First-principles data

| compound | symmetry | case | functional | remark | calculated energy band gap [eV] | measured |
|---|---|---|---|---|---|---|
| Li2BiNbO6 | R-3 | - | PBE0 | - | 3.57 | - |
| WMoTe4 | - | two-dimensional (2D) nanosheet | PBE0@PBE | - | 2.21 | - |
| PtSi3P2 | P1, #1 | - | BLYP | - | 0.59 | - |
| spinel MgCr2O4 | - | uniaxial strain ∥ [111]: -2.4%, transverse dimensions constant | PBEsol | not the ground state | 0.65 | MgCr2O4 (Fd-3m): band gap = 3.1 eV (nanostructure) |
| MnPS3 | C2/m | +2.4% biaxial strain in the (001) plane | HSE06 | - | 2.83 | unstrained MnPS3 (layered MPS3 structure, C2/m): band gap = 2.94 eV (5 K, optical) |
| β-GaS | P63/mmc | -1% biaxial strain in the (0001) plane | PBE+D3(BJ) | - | 1.61 | unstrained GaS (P63/mmc): band gap = 2.5 eV |
| TaNbVN3 | P3m1 | at 8 GPa | PBE | - | 0.00 | - |
| TiMo4 | R-3m, #166 | under an applied pressure of 6 GPa | PBEsol | - | 0.00 | - |
| TaCu | C2/m, #12 | (010)-plane biaxial strain: -1% | PBE | - | 0.00 | - |
| beta-SiC | - | - | LDA | - | 1.29 | band gap = 2.2 eV (β (cubic, diamond-type)) |
| Cu2AuAg | Pmm2, #25 | - | PBEsol | - | 0.00 | - |
| ScPbPBr2 | P-6m2, #187 | - | LDA | - | 1.03 | - |